## Sr2BeSi2O7 [P-421m], (101) surface
DFT-r2SCAN results
surface energy σ: 1.06 J/m^2

## Cu2ZnSnSe2S2 [Fmm2], (001) surface
r2SCAN+rVV10 results
surface energy σ: 0.52 J/m^2

## tetragonal Ta3Si2 [P4/mbm]
DFT-r2SCAN results
crystal elongation from the Wulff construction: 1
equilibrium morphology flatness: 1.05
⟨γ⟩_Wulff: 2.22 J/m^2
formation energy of a 5-nanometer particle: -0.335 eV atom⁻¹
sphericity (Wulff construction): 0.95

## rhombohedral sodium gadolinium sulfide [R-3m]
r2SCAN+rVV10 results
V/N: 22.8 A^3/atom
observed: volume = 23.11 Å³/atom (304 K, diffraction)